DFT results

compound & space group & system & measured & functional & remark & highest phonon wavenumber at q = 0 (without LO–TO splitting) [cm-1] \\
\hline
Ba$_{3}$TiS$_{4}$O & R3m & - & - & hybrid DFT (HSE06) & without LO-TO splitting & 800 \\
GeSi$_{8}$C & R3m & ε$_{biax}$ = +1.5% in the (10$\bar{1}$0) plane, all other strains zero & - & PET-OMat-S (machine-learned potential) & without LO-TO splitting & 707 \\
BaHgBiH & P4/nmm & - & - & PET-MAD-S 1.6 (machine-learned potential) & without LO-TO splitting & 619 \\
intermetallic TiMo$_{5}$Pt$_{2}$ & P$\bar{4}$m2 & - & - & PET-OMat-S (machine-learned potential) & without LO-TO splitting & 312 \\
L12 Pt3In & Pm-3m & +1.6% biaxial strain in the (111) plane & - & HISS & without LO-TO splitting & 187 \\
ScAs$_{3}$S$_{6}$ & R3m & in the unit cell of ScAs$_{3}$Se$_{6}$ & - & HSE06+D3(BJ) & without LO-TO splitting & 362 \\
SrHOI & P63mc & - & - & DFT (PBEsol) & without LO-TO splitting & 3561 \\
BaSr$_{2}$CoSi$_{2}$O$_{8}$ & P$\bar{3}$m1 & - & - & hybrid DFT (HSE06) & without LO-TO splitting & 1023 \\
SnCdTe$_{2}$ (tin cadmium telluride) & P3m1 & ε$_{biax}$ = +3% in the (0001) plane, all other strains zero & - & r2SCAN+rVV10 & without LO-TO splitting & 167 \\
intermetallic HfTa$_{2}$Nb$_{2}$ & C2/m & in the unit cell of TiTa$_{2}$Nb$_{2}$ & - & DFT (r2SCAN) & without LO-TO splitting & 172 \\
cobalt monoboride & P6$_{3}$/mmc & - & - & DFT (PBEsol) & without LO-TO splitting & 771 \\
2H-tin(IV) sulfide & P$\bar{3}$m1 & ε$_{biax}$ = +1.6% in the (10$\bar{1}$0) plane, all other strains zero & unstrained SnS2 (P-3m1): highest zone-centre phonon = 339 cm⁻¹ (single crystal, room-temperature far-infrared reflectivity) & HSE06+D3 & without LO-TO splitting & 349 \\
Y2TiNbGe2 & P-4m2 & - & - & hybrid DFT (HSE06) & without LO-TO splitting & 276 \\
CaRh2GaSi & I4mm & at 5 GPa & - & DFT (PBEsol) & without LO-TO splitting & 395 \\
Ti2CuPtGa2 & P-6m2 & - & - & SevenNet-l3i5 (machine-learned potential) & without LO-TO splitting & 235 \\
rhombohedral bismuth(III) telluride & - & [11$\bar{2}$0] axis strained uniaxially by -1.5% & unstrained Bi2Te3 (R-3m): highest zone-centre phonon = 134 cm⁻¹ (single crystal, 298 K, A1g Raman mode, bulk, Raman spectroscopy) & GFN1-xTB (tight binding) & without LO-TO splitting & 177 \\
Sc2SbS & R-3m & - & - & DFT (PBEsol) & without LO-TO splitting & 309 \\
intermetallic Ba$_{4}$ZnCd & Cmmm & biaxially strained by -4.5% in the (001) plane & - & DFT (PBEsol) & without LO-TO splitting & 117 \\
Cd$_{2}$Si (cadmium silicide) & Fm$\bar{3}$m & - & - & vdW-DF2 & without LO-TO splitting & 102 \\
intermetallic PtAg & Pm$\bar{3}$m & - & - & DFT (PBEsol) & without LO-TO splitting & 183 \\
CdHgSTe & Pmm2 & ε$_{biax}$ = +1.6% in the (001) plane, all other strains zero & - & PET-MAD-S 1.6 (machine-learned potential) & without LO-TO splitting & 237 \\
KLiZrF6 & P312 & - & - & hybrid DFT (HSE06) & without LO-TO splitting & 582 \\
zinc tin diphosphide & P$\bar{4}$m2 & - & - & DFT (PBEsol) & without LO-TO splitting & 330 \\
Hf$_{3}$NbC$_{2}$Si$_{2}$ & P3m1 & - & - & PET-OMat-S (machine-learned potential) & without LO-TO splitting & 601 \\